DFT results

When ZrCuSiP (P4/nmm) is calculated with DFT-r2SCAN, the density is 5.83 g/cm³, the E_coh is 5.20 eV per atom and the N(E_F) is 0.139 per eV per atom. We ran DFT-PBE on MnSiP2 (I-42d) and found that its density is 3.13 g/cm³, its formation energy with respect to competing phases is 202 meV/atom and its E_coh is 4.05 eV per atom. When SnNb5Se8 (C2/m) is calculated with DFT-r2SCAN, the average volume per atom is 21.0 Å³/atom. We ran DFT-r2SCAN on BaRu2O5F2 (C2) and found that its density is 5.51 g/cm³ and its E_coh is 4.87 eV per atom. When CsNa2Sb (Fm-3m) is calculated with AFQMC on cohesion (against r²SCAN), the auxiliary-field quantum Monte Carlo correction to the cohesive energy is 0.10 eV per atom. We ran DFT-HSE06 on NaLaS2 (R3m) and found that its calculated direct gap E_g^dir is 3.58 eV. When CaMnO3 (R-3c) is calculated with DFT-r2SCAN, the density is 4.63 g/cm³, the formation energy with respect to competing phases is 13 meV/atom and the E_coh is 5.38 eV per atom. We ran DFT-r2SCAN on Cs2PtSn (Cmcm) and found that its density is 5.41 g/cm³, its formation energy with respect to competing phases is 123 meV/atom, its E_coh is 2.82 eV per atom and its N(E_F) is 0.69 per eV per atom. We ran r²SCAN+rVV10 on Cu2ZnO3 (F222) and found that its net magnetization is 0.00 μB/atom. When Co2VO4 (I41/amd) is calculated with r²SCAN+U, the formation energy is -1.75 eV per atom. We ran DFT-r2SCAN on Ce2PtAs2 (P6_3/mmc) and found that its calculated energy gap is 0.00 eV. We ran r²SCAN+U+rVV10 on BaCaCo2O5 (P4/nbm) and found that its average volume per atom is 12.6 Å³/atom. We ran DFT-r2SCAN on Ni3V2S6 (P-31m) and found that its maximum local magnetic moment is 1.39 μB, its saturation magnetization is 0.13 T and its absolute spin polarisation at the Fermi level is 2 %. We ran PBEsol, at 300 K with vibrations on LuCo3B2 (P6/mmm) and found that its atomic volume at room temperature with phonon contributions (PBEsol) is 10.39 Å³/atom. When it is measured, the volume is 10.77 Å³/atom (diffraction). When SiBO3F (P21) is calculated with r²SCAN+rVV10, the formation energy is -2.86 eV per atom. When NaTlF2 (P4/mmm) is calculated with DFT-HSE06, the calculated energy gap is 3.70 eV. When NaNiCo2O6 (C2/m) is calculated with DFT-r2SCAN, the average volume per atom is 11.2 Å³/atom. We ran DFT-r2SCAN on RbCr2MoO8 (P3m1) and found that its net magnetization is 0.00 μB/atom. We ran DFT-r2SCAN on ScTa3N3 (P6_3mc) (spin-unpolarized) and found that its average volume per atom is 11.9 Å³/atom. When Os3Ir2Cu3 (R3m) is calculated with DFT-r2SCAN, the net magnetization is 0.00 μB/atom. We ran DFT-HSE06 on KBS2O8 (P-4) and found that its calculated direct gap E_g^dir is 7.75 eV. We ran DFT-PBE on NiSnS (P2_13) and found that its formation energy is -0.39 eV per atom. When Eu2MgF6 (P-3m1) is calculated with DFT-r2SCAN, the density is 6.49 g/cm³, the formation energy with respect to competing phases is 55 meV/atom and the E_coh is 5.21 eV per atom. When MnPtZn (Pnma) is calculated with DFT-r2SCAN, the maximum local magnetic moment is 3.96 μB, the saturation magnetization is 0.00 T, the absolute spin polarisation at the Fermi level is 0.0 % and the FM stabilisation energy against the most favourable competing order is -75 meV per magnetic atom.